Calculated properties

Compound, Symmetry, Case, measured, Theory, Remark, Result
B1 lead telluride(110) slab, -, 13.7 Å film, PbTe (Fm-3m): electron affinity = 4.6 eV (photoemission), DFT (PBEsol), -, electron affinity 4.06 eV
InGaS2, P63mc, "sheet, 2 layers", -, SevenNet-0+D3(BJ) (machine-learned potential), -, cleavage energy 0.29 J/m²
silica, C2, "Ga-on-Si substitution (site 2 of 3), 1 in 8", -, DFT (PBE), -, net spin moment of the cell 1 μB; largest spin moment on one atom 0.160 μB
ThNi2Ge2, I4/mmm, "Sb substituting for Ge, under +0.75% of biaxial strain in the (001) plane (on the ordered crystal's own axes), 5.56% Sb", -, AM05, -, density of states within about 0.4 eV of the Fermi level 0.610 states/eV per atom
Pd₂Pt₂Br₇Cl, -, two-dimensional structure, -, DFT-LDA, doubtful, ionization energy 6.14 eV
WAs, I41md, "(110) surface, 3.5 Å film", -, DFT-LDA, -, surface energy 1.73 J/m²
TaNbO₅, Immm, "neutral Ta vacancy defect, 42-atom cell, from the pure elements", -, DFT (PBE), doubtful, formation energy 16.64 eV
Ba₄F₄BrClI₂, I4mm, -, -, DFT (PBEsol), -, transverse speed of sound in a polycrystal 1.712 km/s; elastic Debye temperature 190.9 K
4H-barium manganite, P6₃/mmc, -, BaMnO3 (R-3m): volume = 12.93 Å³/atom (diffraction), DFT (PBE), not the ground state, volume 13.2 Å³ per atom
molybdenum trioxide-II, -, "two-dimensional structure, 3 layers", MoO3 (Pnma): ionisation energy = 9.5 eV, DFT (PBEsol), -, ionization energy 8.50 eV
ZrTiN₂, P4/mmm, "neutral N vacancy defect (next to 2 Ti and 4 Zr), 32-atom cell", -, DFT-LDA, -, density of states within about 0.4 eV of the Fermi level 0.412 states/eV per atom
SnSi₄C₅, R3m, "As-on-C substitution (site 2 of 5), 1 in 15", -, DFT (PBE), -, calculated widest gap near the Fermi level 1.010 eV; calculated gap between filled and empty levels 0.000 eV